Zn₂LaBiO₆ (#148) was studied in MACE-MPA-0+D3(BJ) (machine-learned potential), where its C44 equals 41.60 GPa, its ν_H equals 0.353, its polycrystalline longitudinal sound velocity equals 5.269 km s⁻¹, its polycrystalline transverse sound velocity equals 2.513 km s⁻¹ and its Debye temperature from elastic wave velocities equals 345.1 K.
Ta₂VPd₁₂ (#87) was studied in SevenNet-0 (machine-learned potential), where its C44 equals 62.07 GPa, its ν_H equals 0.410, its polycrystalline longitudinal sound velocity equals 4.324 km s⁻¹, its polycrystalline transverse sound velocity equals 1.692 km s⁻¹ and its Debye temperature from elastic wave velocities equals 229.4 K.
Experimentally, Li (Im-3m) has a C44 of 8.8 GPa (298 K, EBSD-coupled nanoindentation) and a Poisson's ratio of 0.362 (bcc, 298 K, annealed). body-centered cubic lithium was studied in LDA, where its C44 equals 14.16 GPa and its ν_H equals 0.356.
Within MACE-MPA-0 (machine-learned potential), CdPb₄Te₅ (#139) is found to have a C44 of 12.35 GPa and a ν_H of 0.284.
Within PET-OMat-S (machine-learned potential), Mo₃Cr₃Ge₂ (#155) is found to have a C44 of 111.2 GPa, a ν_H of 0.307, a polycrystalline longitudinal sound velocity of 6.491 km s⁻¹, a polycrystalline transverse sound velocity of 3.425 km s⁻¹ and a Debye temperature from elastic wave velocities of 476.8 K.
Within SevenNet-0 (machine-learned potential), Fe7Co (I4/mmm) is found to have a C44 of 97.22 GPa, a ν_H of 0.291, a polycrystalline longitudinal sound velocity of 4.356 km s⁻¹, a polycrystalline transverse sound velocity of 2.365 km s⁻¹ and a Debye temperature from elastic wave velocities of 349.1 K.
Sr₂NiO₃F (#129) was studied in PET-OMat-S (machine-learned potential), where its C44 equals 41.63 GPa, its ν_H equals 0.285, its polycrystalline longitudinal sound velocity equals 5.453 km s⁻¹, its polycrystalline transverse sound velocity equals 2.988 km s⁻¹ and its Debye temperature from elastic wave velocities equals 411.8 K.
Within MACE-MPA-0 (machine-learned potential), ordered TiFeIrAl₀.₅Ga₀.₅ (#115) is found to have a C44 of 115.8 GPa, a ν_H of 0.297, a polycrystalline longitudinal sound velocity of 5.549 km s⁻¹, a polycrystalline transverse sound velocity of 2.979 km s⁻¹ and a Debye temperature from elastic wave velocities of 415.6 K.